Computed values

Task: estimate the MACE-MPA-0 (machine-learned potential) result for Co3In2 (P4/mmm).
Answer: formation energy 0.15 eV/atom

Task: estimate the PET-MAD-S 1.6 (machine-learned potential) result for rhombohedral Fr$_4$CdP$_2$ (francium cadmium phosphide) (R$\bar{3}$m, No. 166) (remark: without LO-TO splitting).
Answer: ω$_{max}$(Γ) 340 cm^-1

Q: What does r²SCAN+D4 give for pyrite-type lithium superoxide?
A: The cell volume per atom is 8.9 A^3/atom.
Measurements on LiO2 (Fm-3m) find a volume of 8.59 Å³/atom (diffraction).

Task: estimate the DFT-HSE06 result for rhombohedral ordered Cd$_{0.25}$Zn$_{0.75}$O (R$\bar{3}$m, No. 166) (+2% biaxial strain in the (0001) plane).
Answer: calculated lowest direct bandgap 1.909 eV and median photon energy hν for optical transitions 8.790 eV
As measured, Cd0.25Zn0.75O (alloy, P63mc) has a band gap of 2.46 eV (film, near-band-edge luminescence).

Task: estimate the LDA+SOC result for tetragonal MnGaGe (manganese gallium germanide) (P4/nmm, No. 129) (+1.2% biaxial strain in the (001) plane).
Answer: calculated energy band gap 0.00 eV

Q: What does rev-vdW-DF2 give for InGa6N4As3 (R3m) (+0.5% biaxial strain in the (0001) plane)?
A: The DOS within ~0.4 eV of E$_F$ is 0.110 states/eV per atom.

Q: What does MACE-MPA-0 (machine-learned potential) give for tetragonal KNa$_2$AgO$_2$ (potassium sodium silver oxide) (I4/mmm, No. 139)?
A: The bulk elastic modulus is 33 GPa.

Q: What does DFT-r2SCAN give for tetragonal ordered Sc$_{0.5}$Ga$_{0.25}$Al$_{0.25}$N (I$\bar{4}$, No. 82) (+3% uniaxial strain along [110], other dimensions held)?
A: The mean NN distance is 1.980 Å, the shortest Ga–neighbor distance in the first coordination shell is 1.992 Å and the largest Ga–ligand distance in the first coordination shell is 2.000 Å.